At the HSE03 level, Nb2Ti2CN2 (Imm2) (at the lattice parameters of Nb2Mo2CN2) shows a calculated energy band gap of 0.00 eV.

In experiments on unstrained BeTe (zincblende, F-43m), the band gap is 2.7 eV. At the HSE level, BeTe (P42/mnm) (under uniaxial strain of +2% in the [110] direction, other dimensions fixed) shows a calculated energy band gap of 2.67 eV.

According to DFT-LDA, NiSn (Pmmn) has a near-Fermi-level density of states (DOS, window half-width ≈ 0.2 eV) of 0.384 states/eV per atom and a mean Fermi speed of 5.738 10⁵ m/s.

At the r²SCAN+rVV10 level, Ag2GeMoN4 (I-4) (at the lattice parameters of Na2GeMoN4) shows a calculated E_g (direct) of 1.223 eV.